| Compound | Symmetry | System | Theory | Remark | Volume [Å³/atom] | measured |
|---|---|---|---|---|---|---|
| trigonal CuAg₅ | #164 | - | HSE06 | - | 17 | - |
| tetragonal GaNi₅As | #123 | - | PBEsol | - | 12 | - |
| rhombohedral RhLiNa₂Cl₆ | #146 | - | r²SCAN | - | 24 | - |
| tetragonal ordered Mg₀.₇₅Zn₀.₂₅ZrRh | #107 | - | r²SCAN | - | 18 | - |
| SrPb2F6 | Immm | - | PBEsol | - | 17 | - |
| tetragonal Ni₂RuW | #139 | - | r²SCAN | - | 12 | - |
| orthorhombic Al₆P₅As | #21 | - | PET-MAD-S 1.6 (machine-learned potential) | - | 21 | - |
| L12 Ti3Al | Pm-3m | - | LDA | - | 16 | Ti3Al (P63/mmc): volume = 16.72 Å³/atom (300 K, diffraction) |
| FeIr2Rh | I-4m2 | at 4 GPa | r²SCAN | - | 13 | - |
| tetragonal AlZnAu₂La | #119 | - | PBEsol+D3 | - | 20 | - |
| tetragonal GaIrMn | #107 | - | PET-OMat-S (machine-learned potential) | not the ground state | 13 | - |
| trigonal LaY | #164 | - | HSE06 | - | 37 | - |
| Al4Se3S3 | P1 | - | SOGGA | - | 23 | - |
| trigonal Ba₂CN₂F₂ | #164 | - | B1WC | - | 20 | - |
| monoclinic GaPt₂Ca₂ | #12 | - | HSE06 | - | 21 | - |
| InAl3P3As | Amm2 | - | AM05 | - | 23 | - |
| ZnH2CdO2Cl2 | P3m1 | - | MACE-MPA-0+D3(BJ) (machine-learned potential) | - | 14 | - |
| rhombohedral PtCoF₆ | #148 | +1.6% biaxial strain in the (10-10) plane | HSE06 | - | 13 | unstrained PtCoF6 (R-3): volume = 12.46 Å³/atom (diffraction) |
| tetragonal Cu₄Si | #87 | - | PET-MAD-S 1.6 (machine-learned potential) | - | 12 | - |
| orthorhombic ordered Mo₀.₂₅W₀.₇₅ | #71 | +2% biaxial strain in the (010) plane | HSE06 | - | 16 | - |
| Co2Ge2Si | P-3m1 | - | PBEsol | - | 13 | - |
| NbO2F | Cc | - | SevenNet-0+D3(BJ) (machine-learned potential) | - | 15 | - |
| SrLaF5 | C2/c | - | r²SCAN | - | 15 | - |
| In3GaAs4 | Pmm2 | - | r²SCAN | - | 27 | - |